DFT results

Compound & Symmetry & System & Functional & Remark & Result & measured \\
\hline
InScS$_{3}$ & P6$_{3}$/mmc & - & LDA & - & calculated min. direct gap 1.001 eV & - \\
Al5BN6 & P3m1 & at 7.5 GPa & r2SCAN+rVV10 & - & average electron effective mass 0.38 m_e & - \\
K$_{2}$TaNbO$_{6}$ & P4/mmm & +1.8% shear strain between [001] and [100] & PBEsol & - & E(ε) − E(0) 1.263 meV/atom; shear stress 1.751 GPa & - \\
ZnSnO3 & R32 & - & PBE & - & single-crystal elastic constant C33 230.8 GPa; single-crystal elastic constant C44 46.80 GPa; isotropic Poisson ratio (VRH) 0.350; longitudinal sound velocity v$_{l}$ (polycrystalline) 5.815 km s⁻¹; transverse wave speed c$_{T}$ in a polycrystalline solid 2.791 km s⁻¹; Debye temperature (elastic) 409.2 K & - \\
Mg$_{6}$ZnS$_{7}$ & R$\bar{3}$m & - & PW91 & - & enthalpy of formation -1.48 eV per atom & - \\
CdSiAs$_{2}$ & P3m1 & at 1 GPa & PET-MAD-S 1.6 (machine-learned potential) & - & volume 24.5 Å³ per atom & - \\
β-Si$_{3}$N$_{4}$ & - & -2% biaxial strain in the (10-10) plane & HSE06@PBE & - & calculated min. direct gap 6.308 eV & unstrained Si3N4 (cubic spinel, Fd-3m): band gap = 4.8 eV (powder, soft X-ray absorption and emission spectroscopy) \\
Li$_{2}$ClBr & P3m1 & +1% biaxial strain in the (0001) plane & GW (G0W0@PBEsol) & - & calculated min. direct gap 7.758 eV & - \\
Mg2SSe & P-4m2 & - & MACE-MPA-0+D3(BJ) (machine-learned potential) & - & volume 24.3 Å³ per atom & - \\
Al$_{2}$AsSb & P$\bar{4}$m2 & +2% biaxial strain in the (001) plane & PBEsol0 & - & calculated min. direct gap 1.877 eV & - \\
Cd$_{2}$InSbO$_{2}$ & I4/mmm & at 7.5 GPa & WC & - & volume 17.2 Å³ per atom & - \\
HfSnSSe$_{3}$ & P3m1 & - & TPSS & - & directionally averaged hole effective mass (harmonic mean) 0.275 m_e & - \\
TaTi$_{2}$Se$_{6}$ & C2/m & - & r2SCAN+rVV10 & - & volume 22.1 Å³ per atom & - \\
NbWMo & P3m1 & - & rSCAN & - & density of states within about 0.2 eV of the Fermi energy 0.470 states/eV per atom; ⟨v$_{F}$⟩ 8.027 10⁵ m/s & - \\
SnSi7C4Ge4 & P3m1 & at 5 GPa & r2SCAN & - & calculated E$_{g}$ 0.00 eV & - \\
Bi2Te3 & - & sheet, +2% biaxial strain in its plane & PBE+D3 & - & electron affinity (EA) 4.75 eV & - \\
IrO$_{2}$ & Pa$\bar{3}$ & - & SCAN & - & density of states within about 0.4 eV of the Fermi energy 0.612 states/eV per atom & - \\
Zr2CN & P4/mmm & +3% biaxial strain in the (100) plane, other dimensions held & PET-MAD-S 1.6 (machine-learned potential) & without LO-TO splitting & top zone-centre optical mode 434 cm^-1 & - \\
Sr$_{4}$Ti$_{2}$CrO$_{10}$ & I4/mmm & - & r2SCAN & - & calculated E$_{CBM}$ − E$_{VBM}$ over the mesh k-points only (may exceed the true E$_{g}$, taken as 0 if below 0.1 eV) 0.00 eV & - \\
GaTaTe$_{4}$ & P2/m & - & PBE+D3(BJ) & - & enthalpy of formation -0.19 eV per atom & - \\
NiSnO$_{3}$ & R3c & - & revPBE & - & net magnetization 0.00 μ_B/atom & - \\
SbFeCTe & Pmn2$_{1}$ & - & r2SCAN & - & net magnetization 0.00 μ_B/atom & - \\
HfZrRe$_{2}$Si$_{2}$ & Pm & - & r2SCAN & - & calculated E$_{g}$ 0.00 eV & - \\
TiCrAlC & P3m1 & - & r2SCAN & - & density of states within about 0.4 eV of the Fermi energy 0.594 states/eV per atom & - \\